Calculated properties

DFT-PBE predicts that PtPdGe2 [Pmn2_1, #31] has a volume of 16.9 Å³ per atom. PET-OMat-S (machine-learned potential) gives MnFeNi6 [P4/mmm, #123] a volume of 11.2 Å³ per atom. DFT-PBEsol predicts that CsCl-type ScAg has a volume of 19.3 Å³ per atom. In experiments on ScAg (Pm-3m), the volume is 19.86 Å³/atom (diffraction). PBE+D3(BJ) gives InGaSeTe [Cm, #8] a volume of 30.4 Å³ per atom. SevenNet-l3i5 (machine-learned potential) gives beta-LuAlB4 a volume of 9.9 Å³ per atom. When LuAlB4 (Cmmm) is measured, the volume is 9.88 Å³/atom (298 K, diffraction). DFT-r2SCAN predicts that Ga2PAs [P3m1, #156] has a volume of 21.5 Å³ per atom. MACE-MPA-0 (machine-learned potential) predicts that Cs2Y2Hg2SeS5 [Amm2] has a volume of 30.7 Å³ per atom. rigid-ion Morse (force field) predicts that SnSiO4 [P-42_1m, #113] has a volume of 10.1 Å³ per atom. DFT-PBEsol gives LaOBiTe2 [P4/nmm, #129] a volume of 28.4 Å³ per atom. vdW-DF-cx predicts that LiAgCl2 [R3m, #160] has a volume of 23.9 Å³ per atom. PBE+D3(BJ) predicts that SbGaSe2Te [C2/m, #12] has a volume of 25.4 Å³ per atom. DFT-PBEsol predicts that MgNi2O4 [I4_1/a, #88] has a volume of 9.8 Å³ per atom. DFT-PBE predicts that Ba3In2Sb4 [C2/m, #12] has a volume of 37.7 Å³ per atom. PET-MAD-S 1.6+D3(BJ) (machine-learned potential) gives Al2SeS [Pmn2_1, #31] a volume of 24.1 Å³ per atom. DFT-PBEsol predicts that La2PtAu [Amm2, #38] has a volume of 25.4 Å³ per atom. PW91 gives normal spinel zinc orthostannate a volume of 12.0 Å³ per atom. PBE+D3(BJ) predicts that Hf6S6Te5Se [P31m, #157] has a volume of 24.6 Å³ per atom. DFT-PBE gives In3Ga3Al2N8 [Cm, #8] a volume of 13.0 Å³ per atom. DFT-PBE predicts that VNbC2 [R-3m] has a volume of 10.2 Å³ per atom. PET-MAD-S 1.6+D3(BJ) (machine-learned potential) gives Cu2WS2Se2 [Cmm2, #35] a volume of 22.7 Å³ per atom. GFN1-xTB (tight binding) gives Pb2SeTe [P4/mmm, #123] a volume of 28.3 Å³ per atom. PBE+D3(BJ) predicts that InGaSSe [R3m, #160] has a volume of 25.1 Å³ per atom. DFT-PBEsol gives Ba3B6SnGeO16 [P1] a volume of 12.2 Å³ per atom. PET-OMat-S (machine-learned potential) predicts that YLuNi2Sb2 [P-4m2] has a volume of 20.9 Å³ per atom. DFT (LDA) gives Sc3InN4 [Cmmm, #65] a volume of 11.2 Å³ per atom. DFT-PBEsol gives delta′-LiAl3 [Pm-3m, #221] a volume of 16.0 Å³ per atom. DFT-r2SCAN gives Li2CaAg3 [P-3m1, #164] a volume of 19.6 Å³ per atom. DFT-PBEsol gives Cs5RbCl6 [P-3m1, #164] a volume of 40.0 Å³ per atom. PET-OMAD-S (machine-learned potential) predicts that Nb2S5 [Pmmn, #59] has a volume of 24.8 Å³ per atom. DFT-r2SCAN gives Zn3Ag5 [Amm2] a volume of 16.1 Å³ per atom. optB88-vdW gives wurtzite cadmium telluride [P6_3mc, #186] a volume of 36.5 Å³ per atom. In the lab, CdTe (F-43m) shows a volume of 34.01 Å³/atom (diffraction). DFT-PBEsol gives BaSi (barium monosilicide) [Cmcm, #63] a volume of 30.4 Å³ per atom. As measured, it has a volume of 30.97 Å³/atom (diffraction).